Computed values

Crystal  Space group  System  Functional  Remark  Result  experiment
In5GaP6  #6  -  LDA  -  a 7.058 angstrom; unit-cell parameter b 4.071 angstrom; lattice constant c 9.982 angstrom; ρ 4.803 g/cm3; average distance from each atom to its closest neighbor 2.461 angstrom; β angle of the conventional unit cell 90.06 degrees  -
Pb2SnTiO6  P4/mmm  -  PBEsol  -  volume per atom 13 Å³/atom  -
Rh2CdSn  #225  -  PBEsol  doubtful  ρ 11.24 g/cm3  -
InLi3O2  #67  -  HSE06  -  theoretical electronic band gap 0.0 eV  -
GaAlNP  #156  -2% (0001) biaxial strain  PET-OMat-S+D3(BJ) (machine-learned potential)  without LO-TO splitting  highest Γ-point phonon frequency 681 1/cm  -
Ga3PAsSb  #156  -  PET-OMat-S (machine-learned potential)  -  volume per atom 25 Å³/atom  -
CsCl-type CsBr  Pm-3m  at 1 GPa  PBEsol+D3  -  hole effective mass (harmonic mean over directions) 0.937 m_e  -
ε-Fe2N-type ditungsten carbide  -  -1.5% (0001) biaxial strain  PBEsol  -  mean density of states in a window of roughly ±0.2 eV centred on EF 0.586 states/eV per atom; strain energy per atom 9.051 meV/atom; mean in-plane stress σ∥ (positive = tensile) -7.632 GPa  -
ReMnAl2Pb2  #115  -  PBE  doubtful: it includes the strain energy of another functional's geometry  heat of formation 0.2 eV/atom  -
Mo4S5Se3  #6  ε_biax = +1.6% in the (001) plane, all other strains zero  PBE+D3(BJ)  -  theoretical electronic band gap 0.7 eV  -
NbW2MoS8  #156  -1% (0001) biaxial strain  LDA  -  mean density of states in a window of roughly ±0.4 eV centred on EF 0.198 states/eV per atom  -
Ga4P2AsSb  #82  ε_biax = +1.6% in the (110) plane, all other strains zero  PBEsol  -  CBM effective mass 0.04 m_e  -
PZT 50/50  #44  sheared by +2.25% between the [001] and [010] axes  PBEsol  -  hole effective mass (harmonic mean over directions) 0.551 m_e; strain energy per atom 0.330 meV/atom; shear stress σs 0.909 GPa  -
MgZnSi2N4  #4  uniaxial strain ε = -0.8% along [100]  PET-OMAD-S+D3(BJ) (machine-learned potential)  -  volume per atom 10 Å³/atom  -
Ge2InSbTe5  #8  -  HSE06@PBE  -  theoretical electronic band gap 0.5 eV  -
CdHgSSe  R3m  -0.5% uniaxial strain along [0001]  PBEsol  -  volume per atom 27 Å³/atom  -
Mn6IrFeN2  #225  -  PBE+rVV10L  -  mean density of states in a window of roughly ±0.2 eV centred on EF 1.246 states/eV per atom; DOS spin polarization near EF 10.18 %; largest local magnetic moment (spin contribution) 2.816 μ_B  -
Zr2V2GeSi  #99  -  optB88-vdW  doubtful: it includes the strain energy of another functional's geometry  heat of formation -0.7 eV/atom  -
YNb  Pm-3m  -  PBE  -  mean Fermi speed 3.484 10⁵ m/s; relative total energy (P-6m2 phase taken as zero) 107.2 meV/atom  -
BC8 carbon  -  ε_biax = +2.4% in the (110) plane, all other strains zero  PBE0@PBE  -  theoretical electronic band gap 4.4 eV  unstrained C (diamond, Fd-3m): band gap = 5.5 eV (298 K)
Al2Mo  #225  -  LDA  doubtful  magnetization M 0.1 μB/atom  -
HgZnS2  P3m1  -  PBE  -  volume per atom 23 Å³/atom  -
Pt2Ni3Ge2Si3  #156  12 GPa  PBEsol  -  volume per atom 14 Å³/atom  -
cubic germanium monosulfide  #225  -  optB88-vdW  -  volume per atom 21 Å³/atom  GeS (Pnma): volume = 20.48 Å³/atom (diffraction)
molybdenum diselenide  -  nanosheet, uniaxially strained in-plane by +0.5%, normal to a shortest lattice vector  PBE  without LO-TO splitting  highest Γ-point phonon frequency 341 1/cm  -
In2Ga2AlN5  #44  +2% (001) biaxial strain  PBE  -  hole effective mass (harmonic mean over directions) 0.280 m_e  -
Ti2SSe3  -  nanosheet  PBEsol  -  mean density of states in a window of roughly ±0.2 eV centred on EF 0.244 states/eV per atom  -
Sc2AlBiO6  #146  -2% (0001) biaxial strain  HSEsol  -  theoretical direct band gap 4.081 eV  -
AgIn  C2/m  -3.6% biaxial strain in the (001) plane  SCAN  -  mean density of states in a window of roughly ±0.2 eV centred on EF 0.282 states/eV per atom; mean Fermi speed 12.71 10⁵ m/s  -
Nb3Te4  P63/m  -  PBEsol  -  mean density of states in a window of roughly ±0.4 eV centred on EF 0.433 states/eV per atom; Hill shear modulus 43.77 GPa; Hill Young's modulus EH 108.4 GPa; elastic constant C11 105.5 GPa; elastic constant C12 34.19 GPa; elastic constant C13 54.02 GPa  -
Li2TaNbO6  #12  -  HSE06@PBE  -  theoretical electronic band gap 5.8 eV  -
Cu2Co5Ni  P4/mmm  -  LDA  -  theoretical electronic band gap 0.0 eV  -